First-principles data

ordered GaSb0.5As0.5 [P3m1], P3m1 chemical order, 50% hetero-pairs by DFT (PBE) => calculated band gap 0.00 eV; vs observed: GaSb0.5As0.5 (alloy, F-43m): band gap 0.81 eV
gold(I) oxide in the cuprite structure by HSE06+D3(BJ) => calculated band gap 1.15 eV
Ru4GeSi3 [R3], +2% biaxial strain in the (0001) plane, other dimensions held by DFT (LDA) (remark: doubtful: the gap is so narrow that the bands may be crossed or inverted) => calculated band gap 0.14 eV
RbAgO [P4/nmm], keeping the RbKO lattice by DFT (PBEsol) => calculated band gap 0.43 eV
CoNiGeSi [Pm], uniaxially strained by -1% along [001] by DFT (PBE) => calculated band gap 0.00 eV
TiReSe4, ultrathin sheet by vdW-DF2 => calculated band gap 0.00 eV
HfSnS2Se2 [P3m1] by PBE0@PBE => calculated band gap 2.03 eV
KLiNbCl6 [F-43m] by DFT (PBEsol) => calculated band gap 0.00 eV
W2MoSi6 [C222], +2% biaxial strain in the (001) plane, other dimensions held by DFT (PBEsol) => calculated band gap 0.00 eV
Zr2InS3 [P-3m1], keeping the Zr2InSe3 lattice by TPSS => calculated band gap 0.00 eV
GaS (gallium(II) sulfide), ultrathin sheet by HSE06@PBE => calculated band gap 3.52 eV
Sn3SSeTe [P3m1] by DFT (LDA) => calculated band gap 0.00 eV
SnPtS4 [P-3m1], -1% (0001) biaxial strain by GW (G₀W₀@PBE) => calculated band gap 1.30 eV
ordered HfSe0.5Te1.5 [Pm] by PW91 => calculated band gap 0.00 eV
ordered Na0.5Li0.5Cl [P4/mmm], (001) plane strained biaxially by -4.5%, remaining dimensions unchanged by GW (G₀W₀@PBE) => calculated band gap 8.61 eV
SnWO5 [Pmm2], 4 GPa by DFT (r2SCAN) => calculated band gap 0.46 eV
MgZnSSe [P3m1], at 1.5 GPa by HSE06@PBE => calculated band gap 3.04 eV
cubic strontium disilicide by rSCAN => calculated band gap 0.00 eV; vs observed: band gap 0.04 eV (infrared optical conductivity)
CoMgV4O8 [F-43m], on the lattice of CoMgCr4O8 by HSE03 => calculated band gap 0.00 eV
Ge2SbAsTe5 [P3m1], +1.5% (0001) biaxial strain by DFT (LDA) => calculated band gap 0.18 eV
Co3NiGe4 [R3], (0001) plane strained biaxially by +1.6%, remaining dimensions unchanged by BLYP => calculated band gap 0.00 eV
Ga3PAs2 [P3m1] by hybrid DFT (HSE06) => calculated band gap 1.38 eV
TlSe-type InGaSe2 [I4/mcm], +1.5% biaxial strain in the (110) plane, other dimensions held by hybrid DFT (HSE06) => calculated band gap 0.37 eV
hexagonal-diamond Ge [P63/mmc], -1% uniaxial strain along [11-20] by DFT (LDA) => calculated band gap 0.00 eV
ordered WSnS1.5Se2.5 [P3m1], 8 GPa by DFT (LDA) => calculated band gap 0.00 eV
TiWO5 [Pmc21] by PW91 => calculated band gap 2.36 eV
hexagonal zinc(II) selenide, -1% (0001) biaxial strain by HSE06@PBE => calculated band gap 2.19 eV; vs observed: unstrained ZnSe (wurtzite, P63mc): band gap 2.8 eV (300 K, direct)
SnPt2Se6, ultrathin sheet by DFT (r2SCAN) => calculated band gap 1.26 eV
B2NP [R3m], +3% (0001) biaxial strain by HSE06@PBE => calculated band gap 1.56 eV
ordered CdS0.5Se0.5 [P3m1], uniaxially strained by -1.5% along [0001] by HSE06@PBE => calculated band gap 1.53 eV
ordered W0.5Mo0.5Te2, ultrathin sheet by DFT (PBEsol) => calculated band gap 1.17 eV
altaite (lead(II) telluride) by GW (G₀W₀@PBE) => calculated band gap 1.06 eV; vs observed: band gap 0.32 eV (298 K)